First-principles data

We ran DFT-PBEsol on MoSiC2 [P3m1, No. 156] (external pressure of 8 GPa) and found that its electronic density of states near the Fermi level (within about 0.4 eV) is 0.384 states/eV per atom.

When ZnCuMn4O8 [F-43m, No. 216] is calculated with DFT-PBEsol, the electronic density of states near the Fermi level (within about 0.4 eV) is 0.468 states/eV per atom, the spin polarization P close to the Fermi level is -86.50 % and the maximum site-projected spin moment is 2.154 μB.

When CuS [P63/mmc, No. 194] (same cell size and shape as CuSe) is calculated with DFT-PBEsol, the electronic density of states near the Fermi level (within about 0.4 eV) is 0.394 states/eV per atom.

When HfTaC2 [Cm, No. 8] ((001) biaxial strain, ε = -3%) is calculated with DFT-r2SCAN, the electronic density of states near the Fermi level (within about 0.4 eV) is 0.233 states/eV per atom and the average in-plane normal stress (+ tensile, − compressive) is -23.26 GPa.

When Mo10Ge3Si3 [Fmm2, No. 42] (-1.6% axial strain in the [100] direction) is calculated with DFT-PBE, the electronic density of states near the Fermi level (within about 0.4 eV) is 0.681 states/eV per atom, the strain energy is 3.865 meV atom⁻¹ and the uniaxial stress (tension positive) is -5.210 GPa.

We ran r2SCAN+rVV10 on IrNi7Ge2Si6 [Pm] (+3% biaxial strain in the (001) plane) and found that its electronic density of states near the Fermi level (within about 0.4 eV) is 0.288 states/eV per atom.

When Ca3Cd8 [Im-3m, No. 229] (same cell size and shape as Ca3Au8) is calculated with DFT-PBEsol (remark: doubtful), the electronic density of states near the Fermi level (within about 0.4 eV) is 0.447 states/eV per atom.

We ran DFT (LDA) on Hf3Zr5N8 [P-6m2, No. 187] (-1.5% axial strain in the [0001] direction) and found that its electronic density of states near the Fermi level (within about 0.4 eV) is 0.231 states/eV per atom, its strain energy is 4.361 meV atom⁻¹ and its uniaxial stress (tension positive) is -7.987 GPa.

We ran DFT-PBE on Be5Fe2Al4 [C2/m, No. 12] ((001) biaxial strain, ε = -3.6%) and found that its electronic density of states near the Fermi level (within about 0.4 eV) is 0.379 states/eV per atom and its average in-plane normal stress (+ tensile, − compressive) is -12.71 GPa.

We ran DFT-PBEsol on Sn7Ge2Si7 [P3m1, No. 156] (external pressure of 1 GPa) and found that its electronic density of states near the Fermi level (within about 0.4 eV) is 0.173 states/eV per atom.

When ZrCo6Ge3Si3 [P-6m2, No. 187] (+0.8% axial strain in the [1-100] direction) is calculated with DFT-r2SCAN, the electronic density of states near the Fermi level (within about 0.4 eV) is 0.564 states/eV per atom, the strain energy is 0.697 meV atom⁻¹ and the uniaxial stress (tension positive) is 2.353 GPa.

We ran DFT-PBE on AuIn5S8 [F-43m] (remark: doubtful) and found that its electronic density of states near the Fermi level (within about 0.4 eV) is 0.049 states/eV per atom.

We ran DFT-PBEsol on HfW2TiO8 [Pm, No. 6] (-1% axial strain in the [010] direction) and found that its electronic density of states near the Fermi level (within about 0.4 eV) is 0.359 states/eV per atom, its strain energy is 1.180 meV atom⁻¹ and its uniaxial stress (tension positive) is -3.066 GPa.

When SrLa [Cmmm, No. 65] is calculated with DFT-PBE, the electronic density of states near the Fermi level (within about 0.4 eV) is 1.640 states/eV per atom.

When WTi2SiO8 [Pm, No. 6] is calculated with SCAN, the electronic density of states near the Fermi level (within about 0.4 eV) is 0.323 states/eV per atom.

When ScFeGe [P-62m, No. 189] (FM) is calculated with DFT-PBEsol, the electronic density of states near the Fermi level (within about 0.4 eV) is 0.946 states/eV per atom, the spin polarization P close to the Fermi level is -44.27 % and the maximum site-projected spin moment is 2.024 μB. When ScFeGe (hexagonal Fe2P-type, P-62m) is measured, the ordered moment is 0.53 μB (single crystal, for Fe, 4 K, single-crystal neutron diffraction).

We ran WC on Al2Mo [P4/mmm, No. 123] and found that its electronic density of states near the Fermi level (within about 0.4 eV) is 0.460 states/eV per atom.

When NbMo2WS8 [P-6m2] is calculated with DFT (LDA) (remark: doubtful), the electronic density of states near the Fermi level (within about 0.4 eV) is 0.189 states/eV per atom.

When TiWSn4 [Fdd2, No. 43] ((001) in-plane biaxial strain of +4.5%, no out-of-plane cell relaxation) is calculated with DFT-PBEsol, the electronic density of states near the Fermi level (within about 0.4 eV) is 0.638 states/eV per atom, the strain energy is 60.33 meV atom⁻¹ and the average in-plane normal stress (+ tensile, − compressive) is 9.324 GPa.

When Ti8CN3 [C222] (at 8 GPa) is calculated with DFT (LDA), the electronic density of states near the Fermi level (within about 0.4 eV) is 0.504 states/eV per atom.

We ran DFT-PBE on gamma-Nb5Si3 (remark: doubtful: the average over energy may be far from the value at the Fermi level itself, and can even change the other way) and found that its electronic density of states near the Fermi level (within about 0.4 eV) is 0.704 states/eV per atom.

We ran DFT (LDA) on Mo3VS2Te6 [Pmm2, No. 25] ((010) biaxial strain, ε = -3%) (remark: doubtful) and found that its electronic density of states near the Fermi level (within about 0.4 eV) is 0.333 states/eV per atom.

We ran DFT-PBEsol on Na12In2CuAgO8 [Amm2] and found that its electronic density of states near the Fermi level (within about 0.4 eV) is 0.147 states/eV per atom.

We ran DFT-PBE on PtNi3GeSi [P3m1, No. 156] and found that its electronic density of states near the Fermi level (within about 0.4 eV) is 0.471 states/eV per atom.

When Nb8CN7 [P-3m1] (+4.5% shear strain between [1-100] and [0001]) is calculated with DFT-PBE, the electronic density of states near the Fermi level (within about 0.4 eV) is 0.280 states/eV per atom, the strain energy is 12.19 meV atom⁻¹ and the shear stress τ is 7.938 GPa.

When rutile VO2 (FM) is calculated with rSCAN, the electronic density of states near the Fermi level (within about 0.4 eV) is 0.473 states/eV per atom, the spin polarization P close to the Fermi level is 99.99 % and the maximum site-projected spin moment is 0.941 μB.

When As2AlB3N6 [P3m1, No. 156] (external pressure of 1 GPa) is calculated with r2SCAN+D3(BJ), the electronic density of states near the Fermi level (within about 0.4 eV) is 0.174 states/eV per atom.

We ran DFT-PBE on Sc2Pt3Si2 [Pbam] (+1.5% biaxial strain in the (010) plane) and found that its electronic density of states near the Fermi level (within about 0.4 eV) is 0.266 states/eV per atom, its strain energy is 6.693 meV atom⁻¹ and its average in-plane normal stress (+ tensile, − compressive) is 4.240 GPa.

We ran DFT-PBEsol on Th2Co17 [R-3m] (+3% uniaxial strain along [11-20]) and found that its electronic density of states near the Fermi level (within about 0.4 eV) is 1.236 states/eV per atom, its spin polarization P close to the Fermi level is -59.03 %, its maximum site-projected spin moment is 1.609 μB, its strain energy is 7.271 meV atom⁻¹ and its uniaxial stress (tension positive) is 6.267 GPa.

We ran revPBE on Nb2ZrMoO8 [Pmm2, No. 25] (+3% strain along the [010] axis, no transverse cell relaxation) and found that its electronic density of states near the Fermi level (within about 0.4 eV) is 0.810 states/eV per atom.

When CoNi4Si10 [I4/mmm, No. 139] ((001) biaxial strain, ε = +2%) is calculated with DFT (LDA), the electronic density of states near the Fermi level (within about 0.4 eV) is 0.252 states/eV per atom.

We ran DFT-PBE on Zr12MnCoTe4 [P-62m, No. 189] ((0001) biaxial strain, ε = +2%) and found that its electronic density of states near the Fermi level (within about 0.4 eV) is 0.772 states/eV per atom.